Simulation summary

In the lab, TiRu (Pm-3m) shows a volume of 14.42 Å³/atom (diffraction). optB88-vdW gives TiRu [P4/mmm] a volume of 15 Å³ per atom. Experimentally, unstrained Sr3V2O8 (R-3m) has a volume of 14.10 Å³/atom (diffraction). r²SCAN+SOC gives palmierite-type strontium orthovanadate (biaxial ε∥ = +3%, (101̄0) plane) a volume of 14 Å³ per atom. DFT (PBEsol) gives NiPtH6 [R-3] a volume of 7 Å³ per atom. hybrid DFT (HSE06) gives Mg2Pb4S5Se [Pmm2] a volume of 24 Å³ per atom. vdW-DF3-opt1 predicts that YNi2GeAs [I4mm] has a volume of 16 Å³ per atom. DFT (PBEsol) gives ordered In₀.₂₅Al₀.₇₅Bi [Cm, No. 8] a volume of 33 Å³ per atom. When Nb3Sn (Pm-3n) is measured, the volume is 18.42 Å³/atom (diffraction). DFT (LDA) gives A15 Nb3Sn [Pm-3n] a volume of 18 Å³ per atom. DFT (r2SCAN) predicts that BaAs₂InS₄ [I222, No. 23] has a volume of 25 Å³ per atom. MACE-MPA-0 (machine-learned potential) gives Sr4BaZn [P4/mmm] a volume of 47 Å³ per atom. DFT (LDA) gives AlBN₂ [P3m1, No. 156] (biaxial ε∥ = +1%, (0001) plane) a volume of 8 Å³ per atom. r²SCAN+SOC gives Cu₃Sc₃SiSe₈ [P4̄, No. 81] a volume of 25 Å³ per atom. optB88-vdW gives Sn₄SSeTe₂ [R3m, No. 160] (biaxial ε∥ = +2.4%, (112̄0) plane) a volume of 32 Å³ per atom.